We ran r2SCAN on InPS4 (space group I-4) and found that its E_form is -0.49 eV atom⁻¹.
When PtTi14As7Te14 (space group R-3) is calculated with r2SCAN, the B0 is 55 GPa.
When MgBi2YNaI12 (space group P312, trigonal) is calculated with r2SCAN, the G-modulus is 4 GPa and the modulus of elasticity is 11 GPa.
We ran r2SCAN on ZnPt2Co (space group I4/mmm, tetragonal) and found that its G-modulus is 74 GPa and its modulus of elasticity is 197 GPa.
When CsC8 (space group P6_222, hexagonal) is calculated with r²SCAN+rVV10, the G-modulus is 72 GPa and the modulus of elasticity is 177 GPa.
When Ga2CoFe5 (space group P4/mmm, tetragonal) is calculated with r2SCAN, the G-modulus is 70 GPa and the modulus of elasticity is 184 GPa.
We ran r2SCAN on BiY3O6 (space group Ia-3, cubic) and found that its electronic contribution to the dielectric constant from r2SCAN is 4.35.
We ran r2SCAN on NiSbAs (space group P2_13, cubic) and found that its E_form is -0.20 eV atom⁻¹.
When Ca2Ta4C5 (space group P-3m1) is calculated with r2SCAN, the E_form is -0.47 eV atom⁻¹.
When YScSi (space group I4/mmm) is calculated with r2SCAN, the max. atomic moment is 0.22 Bohr magnetons, the saturation magnetization is 0.14 T, the magnitude of the spin polarization at the Fermi level is 44 % and the FM stabilisation energy against the most favourable competing order is 11 meV per magnetic atom.
We ran r2SCAN on AlFeNi2 (space group Fm-3m, cubic) and found that its max. atomic moment is 3.09 Bohr magnetons, its saturation magnetization is 0.94 T, its magnitude of the spin polarization at the Fermi level is 63 % and its FM stabilisation energy against the most favourable competing order is 16 meV per magnetic atom.
We ran r²SCAN+rVV10 on AgInTe2 (space group I-42d) and found that its E_form is -0.33 eV atom⁻¹. Measurements on it find a formation enthalpy of -0.2982 eV/atom (powder, 298 K, solid-state EMF at 420-489 K).
We ran r2SCAN on BeGeAs2 (space group P4_12_12, tetragonal) and found that its G-modulus is 42 GPa and its modulus of elasticity is 104 GPa.
When Pd8TaTi2Hf3 (space group P4/mmm, tetragonal) is calculated with r2SCAN, the magnetization M is 0.00 μB/atom.
When V2Sc2O7 (space group Fd-3m, cubic) is calculated with r²SCAN+U, the magnetization M is 0.18 μB/atom.
We ran r2SCAN on AlIr2Mg(210) surface (space group Fm-3m, cubic) and found that its surface energy σ is 2.49 J/m².
We ran r2SCAN on Pt7Ni4 (space group P-1, triclinic) and found that its magnetization M is 0.57 μB/atom.
When MoHfN3 (space group Cmcm, orthorhombic) is calculated with r2SCAN, the E_form is -1.03 eV atom⁻¹.
We ran r2SCAN on Hf3AsS3 (space group P6_3/m, hexagonal) and found that its atomic volume is 23.0 Å³/atom.
When Tc2P(101) surface (space group Pnma, orthorhombic) is calculated with r2SCAN, the vacuum work function is 4.83 eV.
We ran r2SCAN on Mo3Nb2O14 (space group Pm, monoclinic) and found that its volumetric mass density is 4.36 g/cc, its decomposition energy (negative if stable) is 16 meV/atom and its cohesive energy per atom is 6.02 eV atom⁻¹.
We ran r2SCAN on Ta2Nd3CaN6 (space group C2/m, monoclinic) and found that its volumetric mass density is 9.24 g/cc, its decomposition energy (negative if stable) is 91 meV/atom and its Fermi-level density of states is 0.29 per eV per atom.
We ran HSE06 on Y3AsSe3 (space group I4_132, cubic) and found that its calculated E_gap is 1.16 eV.
When PdSeS (space group P2_1, monoclinic) is calculated with r²SCAN+rVV10, the magnetization M is 0.00 μB/atom.
We ran r2SCAN on PaSc2CsS4(0001) surface (space group P-6m2, hexagonal) and found that its vacuum work function is 1.91 eV.
When L10 FePd (space group P4/mmm) is calculated with r2SCAN, the atomic volume is 13.7 Å³/atom.
When LuAu3O6 (space group C2/m) is calculated with DD-r²SCANH with spin-orbit coupling, the difference between the lowest direct and fundamental band gaps (E_dir − Eg) in DD-r2SCANH is 0.05 eV.
We ran r²SCAN+rVV10 on CuKTeO5(021) surface (space group P2_1/m, monoclinic) and found that its surface energy σ is 0.66 J/m².
We ran r2SCAN on RhNaS2 (space group R-3m, rhombohedral) and found that its E_form is -0.93 eV atom⁻¹.
We ran r2SCAN on RhIr2S4 (space group C2/m) and found that its magnetization M is 0.00 μB/atom.
We ran HSE06 on Rh2Ba3O9 (space group R-3c, rhombohedral) and found that its calculated minimum vertical gap between the valence and conduction bands is 2.17 eV.
When TaYC2(102) surface (space group Pnma, orthorhombic) is calculated with r2SCAN, the surface energy σ is 1.84 J/m².